Simulation summary

Cs3KRe2N6 (Aem2, orthorhombic)
functional: r2SCAN meta-GGA
total magnetic moment per atom: 0.00 μB per atom

Nb6AlSb(211) slab (Pm-3, cubic)
functional: DFT (PBEsol)
E_surf: 2.15 J m-2

Re6OsPt (P-6m2, hexagonal)
functional: r2SCAN meta-GGA
58.4 nm reflectivity calculated with time-dependent DFT: 44.6 %
30.4 nm reflectivity calculated with time-dependent DFT: 0.54 %
attenuation length at a wavelength of 58.4 nm from time-dependent DFT: 3.8 nm
attenuation length at a wavelength of 30.4 nm from time-dependent DFT: 27.7 nm

NaIn3S5 (Pbam)
functional: r2SCAN meta-GGA
remark: without LO-TO splitting
highest phonon wavenumber at q = 0 (without LO–TO splitting): 327 1/cm

WSi2 (Cccm, orthorhombic)
functional: r2SCAN meta-GGA
volume: 13.4 Å3/atom
experiment: WSi2 (I4/mmm): volume = 13.48 Å³/atom (diffraction)

Be2WSiN4 (R3m, rhombohedral)
functional: HSE06 hybrid DFT
theoretical band gap Eg: 1.46 eV

Cs2TlCuVTe4 (P212121), temperature: 300
functional: r2SCAN meta-GGA
four-phonon (4ph) share of scattering among the phonons responsible for heat transport at 300 K from the Peierls–Boltzmann equation in r2SCAN: 11.3 %
MFP below which phonons contribute 50% of κ_lat at 300 K (r²SCAN, BTE): 15.3 nm

Ag2Te17 (C2), (110) surface
functional: r2SCAN+rVV10
E_surf: 0.27 J m-2

Li2Mg12ScAlO16 (P4/mmm, tetragonal)
functional: r2SCAN+rVV10
ρ_calc: 3.58 g/cm3
decomposition energy (negative if stable): 15 meV per atom
cohesive energy per atom: 5.50 eV atom⁻¹

RuBe2Si (F-43m)
functional: r2SCAN meta-GGA
volume: 10.7 Å3/atom

Cu37In3Ga6Si6 (R3m, rhombohedral)
functional: r2SCAN meta-GGA
volume: 12.5 Å3/atom

ZrO(SeO3) (P21/m)
functional: r2SCAN+D4
frequency of the lowest-lying optical mode: 69 1/cm
highest zone-centre phonon wavenumber with the longitudinal-optical (LO) correction: 928 1/cm
total hyperbolic bandwidth: 702 1/cm
lowest IR-active phonon frequency: 122 1/cm

WMoSi4 (P4/mmm, tetragonal)
functional: r2SCAN meta-GGA
volume: 13.4 Å3/atom

columbite-type NiV2O6
functional: r2SCAN+DMFT at 600 K with no U on the anions, paramagnetic, at long wavelengths
long-wavelength refractive index from DMFT: 2.67

Pd2Cu3 (C2/m, monoclinic)
functional: r2SCAN meta-GGA
ρ_calc: 10.35 g/cm3
decomposition energy (negative if stable): 13 meV per atom
cohesive energy per atom: 4.08 eV atom⁻¹
D(EF): 0.30 per eV per atom

Ge4Te5 (P-3m1, trigonal)
functional: r2SCAN+D4
middle principal plasma frequency normalised by the highest: 1
solar absorptance of a flat surface: 43 %
imaginary part of the interband dielectric function averaged over 800–2500 nm: 16.6

ReAlSi (P4/nmm, tetragonal)
functional: r2SCAN meta-GGA
shear elastic modulus: 182 GPa
Young's modulus (Y): 430 GPa

Sc4Si3Se (Cmcm, orthorhombic), spin-orbit: if heavy
functional: r2SCAN meta-GGA
minimum eigenvalue of the electron-phonon resistivity tensor ρe-ph at 300 K: 14.94 micro-ohm cm
ρ_max/ρ_min over crystal directions: 8.20
electrical resistivity due to phonon scattering at 77 K in the Ziman approximation, using r2SCAN with any correction for spin-orbit interaction: 3.21 micro-ohm cm
temperature coefficient of the phonon-limited resistivity at 300 K (r2SCAN, with any spin-orbit correction): 0.396 % per K
r2SCAN Drude scattering time τ of electrons at 300 K, including any SOC correction: 15.6 fs
ωp (r2SCAN + SOC correction, if any): 3.11 eV

Ba2CuO3 (Immm, orthorhombic)
functional: HSE06 hybrid DFT
HSE06 BTE mean free path Λ50 at 50% thermal conductivity accumulation at 300 K: 22.6 nm
four-phonon scattering fraction for heat-carrying phonons at 300 K (BTE, HSE06): 5.9 %
bulk-normalised phonon thermal conductivity κph/κph,bulk at grain size d = 50 nm and T = 300 K (HSE06): 62 %

CuNi6O12 (P-1, triclinic)
functional: r2SCAN meta-GGA
largest atomic magnetic moment: 0.74 μ_B
saturation magnetic polarisation Js: 0.00 T

Sc3P2S (P6_3/mmc, hexagonal)
functional: r2SCAN meta-GGA
volume: 18.6 Å3/atom

NaBiSe2 (R-3m, rhombohedral)
functional: HSE06 with spin-orbit coupling where it matters, over all directions
electron effective mass m*: 0.24 m_0

Y2Bi2O7 (P21)
functional: r2SCAN's bands fitted to HSE06's (with spin-orbit coupling)
SOC-included HSE06 gap of the input bands: 2.39 eV

VO(110) slab (Cmcm, orthorhombic)
functional: r2SCAN meta-GGA
E_surf: 1.72 J m-2

CaTh3C6 (R3c, rhombohedral)
functional: r2SCAN meta-GGA
formation energy per atom: -0.27 eV atom⁻¹

PS2 (P-3m1, trigonal), spin-orbit: if heavy
functional: linear response in r2SCAN
electron-phonon coupling constant λ: 0.93

sinoite (Si2ON2)
functional: r2SCAN+rVV10
formation energy per atom: -1.87 eV atom⁻¹
experiment: formation enthalpy = -925 kJ/mol, or -1.917 eV/atom (sinoite, 298.15 K)

SnGe3Si4 (I-42m, tetragonal)
functional: HSE06 hybrid DFT
formation energy per atom: 0.07 eV atom⁻¹

Zn2WO4 (C2/c, monoclinic)
functional: r2SCAN+U
formation energy per atom: -1.71 eV atom⁻¹

NaPb2Mn2V3O12 (C2/c, monoclinic)
functional: r2SCAN+U
volume: 13.6 Å3/atom

Sr2Zr7O16 (R-3, rhombohedral)
functional: HSE06 hybrid DFT
theoretical band gap Eg: 5.67 eV

Zn3Ga4 (R-3, rhombohedral)
functional: r2SCAN meta-GGA
volume: 16.1 Å3/atom